Calculated properties

| Crystal | Symmetry | Case | Functional | Result | experiment |
|---|---|---|---|---|---|
| monoclinic Zn2MgTe3 | Cc | - | r2SCAN+rVV10 | mass density 4.99 g/cm^3; E_compound − E_competing phases 14 meV/atom; cohesive energy 2.78 eV per atom | - |
| hexagonal GeSb4Te7 | P-3m1 | - | r2SCAN+rVV10 | shear elastic modulus 23 GPa; Young's modulus 56 GPa | - |
| α-MoMnO4 | C2/m | - | a learned potential, harmonic, on a structure that the potential relaxed and DFT didn't | lowest Γ-point optical phonon frequency from a machine-learned potential (negative if imaginary) 20 cm^-1; highest Γ-point phonon frequency without LO-TO splitting (machine-learning potential) 962 cm^-1; minimum phonon frequency over cell-doubling q-points with a machine-learned interatomic potential (negative values denote imaginary frequencies) -35 cm^-1; frequency of the most unstable phonon mode with a machine-learned interatomic potential (negative, or 0 if all modes are stable) -35 cm^-1; highest phonon wavenumber calculated with a machine-learning force field 993 cm^-1 | highest zone-centre phonon = 944 cm⁻¹ (powder, Raman spectroscopy) |
| rhombohedral Sr3TeO6 | R-3 | - | HSE06 | calculated minimum direct energy gap 5.52 eV | - |
| tetragonal Lu2Ba3O6 | I4/mmm | - | r2SCAN | elongation of the equilibrium crystal habit 1; flatness of the Wulff construction 1.02; dominant facet family's share of the equilibrium crystal shape (ECS) area 39 %; Wulff-shape surface energy Σγ_hkl A_hkl/ΣA_hkl 0.77 J/m2; formation energy E_f of 5 nm NPs -3.157 eV per atom; Wulff crystal sphericity 0.899 | - |
| tetragonal TaTiC2 | P4/mmm | B in dilute solid solution | r2SCAN | enthalpy of solution of B substituting for C -0.38 eV; C-site substitutional solution enthalpy of B at solute saturation 0.70 eV; change in supercell volume on replacing one carbon atom with boron 2.0 Å3 | - |
| cubic TaSb | P2_13 | - | r2SCAN | B0 153 GPa | - |
| huntite-type YGa3(BO3)4 | R32 | - | HSE06 | calculated minimum direct energy gap 7.05 eV | - |
| perovskite ZrBaS3 | Pnma | - | r2SCAN+rVV10 | V/N 24.9 Å3/atom | - |
| hexagonal AlNb4C2 | P6_3/mmc | - | r2SCAN | mass density 6.98 g/cm^3; E_compound − E_competing phases -5 meV/atom; cohesive energy 6.97 eV per atom; electronic density of states at the Fermi level N(EF) 0.25 per eV per atom | - |
| orthorhombic NiFe2(111) surface | Cmcm | - | r2SCAN | surface energy σ 2.46 J/m2 | - |
| rhombohedral Pt3Te8(10-10) surface | R-3 | - | r2SCAN+rVV10 | work function 4.72 eV | - |
| monoclinic Mg6LaGe2 | C2/m | - | r2SCAN | mass density 3.38 g/cm^3; E_compound − E_competing phases 104 meV/atom; cohesive energy 2.71 eV per atom; electronic density of states at the Fermi level N(EF) 0.33 per eV per atom | - |
| orthorhombic PtScY2 | Pnma | - | r2SCAN | mass density 6.72 g/cm^3; E_compound − E_competing phases 53 meV/atom; cohesive energy 5.23 eV per atom; electronic density of states at the Fermi level N(EF) 1.04 per eV per atom | - |
| triclinic Al4Y4O11 | P1 | Mg atom occupying an Al lattice site (Mg_Al) | the study of a defect in DD-RSH-CAM (in r2SCAN's lattice) | donor ionisation energy EC − ED calculated with DD-RSH-CAM 3.40 eV; defect acceptor ionization energy EA − EV from DD-RSH-CAM 0.87 eV; DD-RSH-CAM energy separation between the deepest defect level and the nearer of the VBM and CBM 0.87 eV | - |
| monoclinic TaGa11La6O28 | C2 | - | r2SCAN+rVV10 | B0 142 GPa | - |